Within PET-OMat-S (machine-learned potential), BaLi2SnSe4 in P-421m is found to have a formation energy of -0.93 eV atom⁻¹.
FeRhGe in P6̄2m, hexagonal was studied in LAK, where its electronic DOS in a window of about ±0.2 eV centered on the Fermi energy equals 0.490 states/eV per atom, its spin polarization P close to the Fermi level equals -64.76 % and its maximum spin magnetic moment on a single atom equals 3.133 Bohr magnetons.
Ni in Fm3̄m, cubic (at 3 GPa) was studied in PBE, where its net spin moment equals 0.61 Bohr magnetons per atom. Experiment gives Ni (Fm-3m) at ambient pressure a saturation moment per atom of 0.6 μB (bulk).
WMoO6 in Cmm2 (+3% uniaxial strain along [001], other dimensions held) was studied in PBE (remark: doubtful), where its harmonic average of the effective mass of holes over crystal directions equals 1.690 m0.
Within PBE, TaRuIrCo in Pmmm, orthorhombic (+2.4% uniaxial strain along [010]) is found to have a longest Co–neighbour distance in the first coordination sphere of 2.746 Å and an average transverse strain of -0.723 %.
Within PBE, monoclinic Li₂ZrO₃ in C2/c, monoclinic is found to have a shortest bond length from Li to its first coordination sphere of 2.055 Å and a longest Li–neighbour distance in the first coordination sphere of 2.438 Å.
FeCl₂ in C2/m, monoclinic (+1% uniaxial strain along [010]) was studied in WC (remark: not the ground state), where its maximum spin magnetic moment on a single atom equals 3.467 Bohr magnetons. Experiment gives unstrained FeCl2 (R-3m) an ordered moment of 4.2 μB (for Fe, 4.2 K).
CaCuOS in Pmmm was studied in PBEsol, where its mean atomic volume equals 16.0 Å³/atom.
Within SCAN, Fe4CoNi2 in R-3m is found to have a net spin moment of 2.14 Bohr magnetons per atom.
Within TPSS, PtReS₃Se in P3m1, trigonal is found to have an electronic DOS in a window of about ±0.2 eV centered on the Fermi energy of 0.868 states/eV per atom.
Within PBE+D3(BJ), ordered SnSSe₀.₅Te₀.₅ in P3m1, trigonal is found to have an electronic DOS in a window of about ±0.2 eV centered on the Fermi energy of 0.238 states/eV per atom.
PdNi in Pm3̄m, cubic was studied in optB88-vdW (remark: doubtful: it includes the strain energy of another functional's geometry), where its formation energy equals 0.08 eV atom⁻¹.
Within revTPSS, Pb₂FeNbO₆ in P4/mmm, tetragonal is found to have an electronic DOS in a window of about ±0.2 eV centered on the Fermi energy of 0.298 states/eV per atom, a spin polarization P close to the Fermi level of -39.62 % and a maximum spin magnetic moment on a single atom of 3.339 Bohr magnetons. As measured, PbFe0.5Nb0.5O3 (alloy, rhombohedral perovskite, R3) has an ordered moment of 0.8 μB (polycrystal, for Fe, 77 K, neutron diffraction).
Within PBE, ordered Cd₀.₂Zn₀.₈Se in R3m, rhombohedral is found to have a mean atomic volume of 25.3 Å³/atom.
Within PET-OMat-S (machine-learned potential), CoPt₂Ni in Cm, monoclinic (-1% uniaxial strain along [100]) is found to have a mean atomic volume of 13.3 Å³/atom.
Hf₃S₄Se₂ in P3̄m1, trigonal was studied in PBE+D3(BJ), where its formation energy equals -1.57 eV atom⁻¹.
ordered Mg₀.₅Zn₀.₅Te in P3m1, trigonal (+4.5% biaxial strain in the (11-20) plane) was studied in PBEsol, where its mean atomic volume equals 32.3 Å³/atom.
Within PBE, SiO₂ in P3₁21, trigonal (at 5 GPa) is found to have a mean atomic volume of 12.0 Å³/atom. In experiments on SiO2 (P3121) at ambient pressure, the volume is 12.56 Å³/atom (diffraction).
gupeiite (Fe₃Si) was studied in TPSS, where its computed energy band gap equals 0.00 eV. Measurements on Fe3Si (Fm-3m) find a band gap of 0 eV (metallic, no gap).
Within GLLB-SC, H₂ZrTeO₆ in R3̄, rhombohedral (at 4 GPa) (remark: doubtful) is found to have a harmonic average of the effective mass of holes over crystal directions of 1.399 m0.
PtAgCuIn in Pmmm, orthorhombic was studied in PBEsol, where its mean atomic volume equals 15.7 Å³/atom.
Within optB88-vdW, ordered SrHf₀.₅Ti₀.₅O₃ in P4/mmm, tetragonal (at 12 GPa) is found to have an effective mass of electrons of 0.63 m0.
AuCuSn₂ in P3̄m1, trigonal (+1.5% uniaxial strain along [0001]) was studied in LDA, where its electronic DOS in a window of about ±0.2 eV centered on the Fermi energy equals 0.317 states/eV per atom, its ⟨vF⟩ equals 11.39 10⁵ m/s and its longitudinal stress in uniaxial tension (+) or compression (−) equals 2.134 GPa.
ordered W₀.₅Mo₀.₅SSe in P3m1, trigonal (-1% biaxial strain in the (0001) plane) was studied in PET-OMat-S+D3(BJ) (machine-learned potential), where its wavenumber of the lowest-lying optical phonon at the Brillouin zone centre (negative if imaginary) equals 15.78 cm^-1.